DFT results

[PET-OMat-S (machine-learned potential)] NbTaAs₂ (space group Imm2, no. 44), ε_biax = -1.2% in the (001) plane (remark: without LO-TO splitting): highest zone-center phonon = 278 cm-1
[SCAN+rVV10] CdMnSSe (space group Pmm2), spins alternating (110) planes: largest spin moment on one atom = 4.239 μB
[vdW-DF-cx] In₆N₅As (space group P31m, no. 157), -0.8% [11-20] uniaxial strain: calculated band gap = 0.00 eV
[r2SCAN-L] AlScY₆N₈ (space group P2/m, no. 10) (remark: doubtful): electron effective mass = 0.24 m_e
[rVV10] C13H6Te12 (space group P-1): density of states within about 0.4 eV of the Fermi level = 0.126 states/eV per atom
[MACE-MPA-0 (machine-learned potential)] AlLiNiSc (space group F-43m, no. 216): formation energy = -0.44 eV/atom
[r²SCAN] V₂C (space group I4/mcm, no. 140): volume = 9.8 Å³/atom [expt.: V2C (Pbcn): volume = 10.99 Å³/atom (diffraction)]
[GLLB-SC] SiGeO₄ (space group I-4, no. 82), sheared by +5.4% between the [100] and [001] axes: calculated smallest direct gap = 8.459 eV
[LDA] ZrHf₃O₈ (space group I-42m, no. 121), ε_biax = -1% in the (001) plane: electron effective mass = 0.83 m_e
[PBEsol] Fe₅NbHf₄ (space group P4/mmm, no. 123), FM ordering: volume = 14.6 Å³/atom
[HSE12] ZnHg₂STe₂ (space group I-4m2, no. 119): calculated smallest direct gap = 0.907 eV
[LDA] Zn₂CdMn (space group I4/mmm, no. 139): formation energy = 0.22 eV/atom
[HSE06] In₄N₂AsSb (space group P-4m2, no. 115), +1% [100] uniaxial strain: calculated band gap = 0.00 eV
[r2SCAN+D3(BJ)] C₃H₆N₈ (space group P-1, no. 2), under an applied pressure of 0.5 GPa: change in volume = -2.168 %
[PET-OMAD-S (machine-learned potential)] In₂Al₂NPAs₂ (space group C2, no. 5): formation energy = -0.30 eV/atom
[r²SCAN] Au₂V (space group Cmcm, no. 63), -4.5% [100] uniaxial strain: magnetic moment = 0.00 μB/atom
[PBEsol] Al₃Co₂Nb (space group P4/mmm, no. 123): elastic constant C33 = 250.0 GPa, elastic constant C44 = 139.2 GPa, Poisson's ratio (Hill average) = 0.257, longitudinal speed of sound in a polycrystal = 7.075 km/s, transverse speed of sound in a polycrystal = 4.044 km/s, elastic Debye temperature = 570.3 K
[r2SCAN+D3(BJ)] ScIn2Se4 (space group R-3m): lattice constant a = 4.041 Å, lattice constant c = 40.72 Å, density = 5.108 g/cm³, mean distance to the nearest neighbour = 2.644 Å
[r²SCAN] Zr₃Sc₆SO₂ (space group C2/m, no. 12), sheared by +4.5% between the [001] and [010] axes: mean distance to the nearest neighbour = 2.266 Å, shortest distance from O to its first shell of neighbours = 2.169 Å, longest distance from O to its first shell of neighbours = 2.486 Å
[PET-OMAD-S (machine-learned potential)] InB6N4As3 (space group Imm2), -0.8% biaxial strain in the (010) plane: volume = 10.0 Å³/atom
[PBEsol] IrNTe (space group P2₁/c, no. 14): shear modulus (Hill average) = 101.6 GPa, Young's modulus (Hill average) = 260.5 GPa, Poisson's ratio (Hill average) = 0.282, longitudinal speed of sound in a polycrystal = 5.264 km/s, transverse speed of sound in a polycrystal = 2.900 km/s, elastic Debye temperature = 387.6 K
[EAM (force field)] CuCo (space group P-3m1, no. 164), under an applied pressure of 10 GPa: volume = 10.8 Å³/atom
[PBEsol] GaAlYN₃ (space group Imm2, no. 44), at the lattice parameters of YScGaN₃: electron effective mass = 0.14 m_e
[HSE06] AgInTe2 (space group I-42d), at 3 GPa: lattice constant a = 6.390 Å, lattice constant c = 12.56 Å, density = 6.189 g/cm³, mean distance to the nearest neighbour = 2.745 Å, shortest distance from Ag to its first shell of neighbours = 2.739 Å, longest distance from Ag to its first shell of neighbours = 2.739 Å [expt.: AgInTe2 (chalcopyrite, I-42d) at ambient pressure: a = 6.42, c = 12.59 Å (298 K), density = 6.12 g/cm³ (X-ray)]
[PBEsol] Ni₃Pt₂Co₃Fe₈ (space group Amm2, no. 38), ε_biax = -1.6% in the (100) plane: density of states within about 0.4 eV of the Fermi level = 1.050 states/eV per atom, spin polarisation near the Fermi level = -31.68 %, largest spin moment on one atom = 2.646 μB, energy relative to the unstrained cell = 6.813 meV/atom, mean in-plane stress, positive in tension = -6.204 GPa
[SevenNet-0 (machine-learned potential)] SnMgH₆ (space group R-3, no. 148): bulk modulus = 17 GPa
[PET-MAD-S 1.6 (machine-learned potential)] V₂TaSi₆ (space group C222, no. 21), ε_biax = +1.5% in the (001) plane: energy relative to the unstrained cell = 6.887 meV/atom, mean in-plane stress, positive in tension = 5.354 GPa
[PET-OMAD-S (machine-learned potential)] ScAsS2 (space group C2/c): formation energy = -1.02 eV/atom
[HSE06] TaRh6Al5 (space group Cmmm): density of states within about 0.4 eV of the Fermi level = 0.433 states/eV per atom
[LDA] Cr3B4 (space group Immm): density of states within about 0.2 eV of the Fermi level = 0.655 states/eV per atom
[r2SCAN+rVV10] Bi₃AsTe₆ (space group R3m, no. 160): lattice constant a = 4.313 Å, lattice constant c = 61.88 Å, density = 7.333 g/cm³, mean distance to the nearest neighbour = 3.038 Å
[PET-OMat-S (machine-learned potential)] As₄GeS₈ (space group F-43m, no. 216): lowest optical phonon at the zone centre (negative if imaginary) = 53.89 cm⁻¹